DFT results

We ran PBE+D3(BJ) on a sheet of Sn2S3Se (space group Pmc21) (2 layers) and found that its cleaving energy is 0.34 J m-2. We ran DFT (PBEsol) on a (10-10)-oriented surface of MgZn5O6 (space group No. 157) (14.6 Å thick film) and found that its E_vac − E_CBM is 4.88 eV. When Ru3Rh4 (space group No. 12) is calculated with DFT (PBEsol), the D(E) averaged from about 0.2 eV below to about 0.2 eV above E_F is 1.099 states/eV per atom. When a (010)-oriented surface of Ge3STe2 (space group No. 8) (6.1 Å thick film) is calculated with DFT (PBE), the ionization potential is 4.64 eV. We ran DFT (PBE) on Na substituting for Mg (site 1 of 2) in Mg2SnS4 (space group Pnma) (1 in 8) and found that its unit-cell edge length a is 13.25 Å, its lattice parameter b is 7.555 Å, its c-axis length is 6.337 Å, its mean dopant–neighbour distance over the 6 closest atoms is 2.815 Å and its ΔV/V (per-atom volumes) is 1.694 %. When Zn2SeTe (space group No. 160) is calculated with DFT (PBEsol), the unit-cell edge length a is 4.145 Å and the c-axis length is 20.29 Å. We ran SevenNet-0+D3(BJ) (machine-learned potential) on Mg4ZnO5 (space group No. 71) and found that its cell volume per atom is 9.4 Å3/atom. When Se substituting for Br (SeBr) (site 2 of 2) in Cs2SnBr3I3 (space group No. 42) (1/12 substitution) is calculated with DFT (PBE), the net spin magnetization integrated over the cell is 1 Bohr magnetons and the maximum atom-resolved spin moment is 0.383 Bohr magnetons. We ran DFT (PBEsol) on Ti2GeSi3 (space group No. 21) and found that its D(E) averaged from about 0.4 eV below to about 0.4 eV above E_F is 0.355 states/eV per atom. We ran DFT (PBEsol) on Si3GeN4O2 (space group No. 1) and found that its energy relative to the composition-weighted average of Ge2N2O and Si2N2O in their Cmc21 forms is 1.695 meV/atom. We ran revTPSS on a (001)-oriented surface of SnS2 (space group No. 227) (5.2 Å thick film) and found that its E_vac − E_CBM is 4.42 eV. In the lab, SnS2 (2H polytype, hexagonal layered, P-3m1) shows an electron affinity of 4.16 eV (single crystal, (001) face, 300 K, IPES and XPS secondary electron cut-off). When a (10-10)-oriented surface of wurtzite AlN (16.2 Å thick film) is calculated with DFT-LDA, the E_vac − E_CBM is 2.89 eV. In experiments on AlN (wurtzite, P63mc), the electron affinity is 1.9 eV (298 K). We ran DFT (PBE) on a (100)-oriented surface of β-Ga2O3 (5.9 Å thick film) and found that its E_vac − E_CBM is 4.52 eV. Measurements on it find an electron affinity of 4 eV (single crystal, (100) face, photoemission spectroscopy). We ran DFT (PBEsol) on a thin film exposing the (10-10) face of Ta2NbN3 (film thickness ~9 Å, plane indexed on the ordered lattice, C replacing the outermost N atoms) and found that its work function φ is 4.69 eV. We ran DFT-LDA on Bi substituting for Si (BiSi) in CaF2-type CoSi2 (1/16 substitution) (remark: doubtful) and found that its substitution energy E_sub is 3.29 eV. When CdPb3Se4 (space group No. 221) is calculated with SCAN (remark: doubtful: it includes the strain energy of another functional's geometry), the energy relative to the composition-weighted average of PbSe and CdSe in their Fm-3m forms is 40.85 meV/atom. When W substituting for Ti (WTi) in HfTiN2 (space group No. 187) (1/9 substitution) is calculated with DFT (PBE), the D(E) averaged from about 0.4 eV below to about 0.4 eV above E_F is 0.299 states/eV per atom. We ran SevenNet-l3i5 (machine-learned potential) on ScAlO3 (space group No. 161) and found that its elastic stiffness c44 is 95.64 GPa, its Γ-point frequency of the computational cell's topmost phonon branch is 682.6 cm⁻¹, its Poisson's ratio (Hill) is 0.279, its v_L (polycrystal) is 8.885 km/s, its v_t (polycrystal) is 4.920 km/s and its Θ_D (elastic) is 756.3 K. As measured, ScAlO3 (Pnma) has a longitudinal speed of sound of 9.25 km/s (polycrystal, bulk density 4.15 g/cm3). As measured, ScAlO3 (perovskite, Pnma) has a transverse speed of sound of 5.72 km/s (isotropic aggregate). When Be substituting for Ga (BeGa) (site 2 of 6) in Ga3As2Sb (space group No. 8) (16.7% Be substitution) is calculated with DFT (PBEsol), the unit-cell edge length a is 13.40 Å, the lattice parameter b is 4.006 Å, the mean dopant–neighbour distance over the 4 closest atoms is 2.324 Å and the ΔV/V (per-atom volumes) is -4.980 %. When CsAu3S2 (space group No. 164) is calculated with DFT (PBE), the mass density is 6.514 g/cm3, the average distance from each atom to its closest neighbor is 2.620 Å, the unit-cell edge length a is 6.431 Å and the c-axis length is 5.608 Å. As measured, it has a = 6.192 Å (single crystal, single-crystal diffraction). When MgGeN2 (space group No. 156) is calculated with HSE06@PBE, the theoretical E_g^dir is 1.471 eV. As measured, MgGeN2 (Pna21) has a band gap of 4.28 eV (film, optical transmittance). When a sheet of ZrSnS2TeSe is calculated with DFT (PBE) (remark: doubtful), the work function φ is 5.76 eV. We ran DFT (PBE) on a two-dimensional (2D) nanosheet of Bi2Te3 and found that its ionization potential is 5.32 eV. We ran DFT (PBEsol) on a (11-20)-oriented surface of YAlO3 (space group No. 167) (5.3 Å thick film) and found that its ionization potential is 6.38 eV. We ran PET-OMat-S (machine-learned potential) on a (100)-oriented surface of Ga2NAs (space group No. 31) (7.1 Å thick film) and found that its surface formation energy is 0.48 J m-2. We ran r2SCAN+D3(BJ) on a two-dimensional (2D) nanosheet of GeCrTe3 (space group No. 148) (1 ML) and found that its cleaving energy is 0.33 J m-2. When a (0001)-oriented surface of hexagonal Rb3As (5.4 Å thick film) is calculated with DFT (PBE), the E_vac − E_CBM is 1.94 eV. When a (0001)-oriented surface of phenacite-type Ge3N4 (6.2 Å thick film) is calculated with PW91, the theoretical band gap is 1.13 eV. When Hf substituting for Ti (HfTi) in CsCl-type TiZn (1/16 substitution) is calculated with DFT (PBE), the substitution energy E_sub is 0.08 eV. When In substituting for Si (InSi) in 2H-SiC (1/18 substitution) is calculated with DFT (PBE) (remark: doubtful: the moment doesn't fit the electron count, so bands are partly filled on this k-mesh), the net spin magnetization integrated over the cell is 0.768 Bohr magnetons and the maximum atom-resolved spin moment is 0.071 Bohr magnetons. We ran DFT (PBE) on a neutral Sn-on-Se antisite (next to 2 Sn and 1 Zr) in a sheet of Sn2ZrPtS4Se4 (36-atom cell) (remark: doubtful) and found that its work function φ is 4.98 eV. When a (110)-oriented surface of AuCu I (4.0 Å thick film) is calculated with EAM (force field), the surface formation energy is 1.50 J m-2.